First-principles data

| Compound | Space group | Method | Remark | Result | measured |
|---|---|---|---|---|---|
| CeSi2 | I41/amd | DFT (r2SCAN) | the magnetic order is undecided | largest local moment 0.81 μ_B; saturation magnetisation μ_0M_s 0.17 T; Fermi-level spin polarization magnitude 14 %; min(E_non-FM) − EFM 2 meV per magnetic atom | - |
| orthorhombic Mn3GeO5 | C222 | r2SCAN+U | - | largest local moment 4.03 μ_B; saturation magnetisation μ_0M_s 0.00 T; min(E_non-FM) − EFM -139 meV per magnetic atom | - |
| tetragonal potassium silver fluoride (K2AgF6) | I4/mmm | r2SCANh | - | largest local moment 0.39 μ_B; saturation magnetisation μ_0M_s 0.00 T; min(E_non-FM) − EFM -2 meV per magnetic atom | - |
| Fe2SbO6 | Cm | DFT (r2SCAN) | - | largest local moment 3.81 μ_B; saturation magnetisation μ_0M_s 0.00 T; min(E_non-FM) − EFM -75 meV per magnetic atom | - |
| cubic MnPdBe2 intermetallic | Fm-3m | DFT (r2SCAN) | - | largest local moment 3.49 μ_B; saturation magnetisation μ_0M_s 0.92 T; Fermi-level spin polarization magnitude 33 %; min(E_non-FM) − EFM 188 meV per magnetic atom | - |
| orthorhombic vanadium oxide (V5O12) | Imm2 | r2SCAN+U | - | largest local moment 0.78 μ_B; saturation magnetisation μ_0M_s 0.00 T; min(E_non-FM) − EFM -27 meV per magnetic atom | - |
| rhombohedral titanium vanadium oxide (TiVO3) | R3c | r2SCAN+U | - | largest local moment 1.96 μ_B; saturation magnetisation μ_0M_s 0.00 T; min(E_non-FM) − EFM -58 meV per magnetic atom | - |
| tetragonal UPS | P4/nmm | DFT (r2SCAN) | the magnetic order is undecided | largest local moment 2.24 μ_B; saturation magnetisation μ_0M_s 0.50 T; Fermi-level spin polarization magnitude 65 %; min(E_non-FM) − EFM 1 meV per magnetic atom | ordered moment 1.6 μB (ZrSiS type, for U), saturation moment per atom 0.3467 μB (5 K, spontaneous moment from easy-axis magnetisation) |
| VCrPt6 | Fm-3m | DFT-PBE | - | largest local moment 2.84 μ_B; saturation magnetisation μ_0M_s 0.38 T; Fermi-level spin polarization magnitude 65 %; min(E_non-FM) − EFM 31 meV per magnetic atom | - |
| β-BFO | - | r2SCAN+U | - | largest local moment 3.95 μ_B; saturation magnetisation μ_0M_s 0.00 T; min(E_non-FM) − EFM -197 meV per magnetic atom | BiFeO3 (R3c): saturation magnetisation 0.03213 T (298 K, weak ferromagnetism of thin film, fields up to 10 kOe, VSM); BiFeO3 (rhombohedrally distorted perovskite, R3c): ordered moment 4.11 μB (single crystal, for Fe) |
| tetragonal LuTi2Ga4 intermetallic | I4/mmm | DFT (r2SCAN) | - | largest local moment 0.71 μ_B; saturation magnetisation μ_0M_s 0.00 T; Fermi-level spin polarization magnitude 0.0 %; min(E_non-FM) − EFM -11 meV per magnetic atom | - |
| cubic cobalt orthogermanate (Co2GeO4) | Fd-3m | DFT-PBE | - | largest local moment 2.52 μ_B; saturation magnetisation μ_0M_s 0.96 T; Fermi-level spin polarization magnitude 100 %; min(E_non-FM) − EFM 32 meV per magnetic atom | ordered moment 3 μB (for Co, roughly) |
| hexagonal LiBaCa intermetallic | P63/mmc | DFT (r2SCAN) | - | largest local moment 0.23 μ_B; saturation magnetisation μ_0M_s 0.06 T; Fermi-level spin polarization magnitude 0.0 %; min(E_non-FM) − EFM 23 meV per magnetic atom | - |
| hexagonal MnPtZn intermetallic | P63/mmc | DFT (r2SCAN) | - | largest local moment 4.07 μ_B; saturation magnetisation μ_0M_s 0.00 T; Fermi-level spin polarization magnitude 0.0 %; min(E_non-FM) − EFM -55 meV per magnetic atom | - |
| orthorhombic barium manganese iridium oxide (BaMnIrO6) | Ima2 | r2SCAN+U | - | largest local moment 2.57 μ_B; saturation magnetisation μ_0M_s 0.03 T; Fermi-level spin polarization magnitude 35 %; min(E_non-FM) − EFM -35 meV per magnetic atom | - |
| orthorhombic manganese fluoride (Mn12F23) | Cmmm | r2SCAN+U+rVV10 | the magnetic order is undecided | largest local moment 4.26 μ_B; saturation magnetisation μ_0M_s 0.00 T; min(E_non-FM) − EFM -12 meV per magnetic atom | - |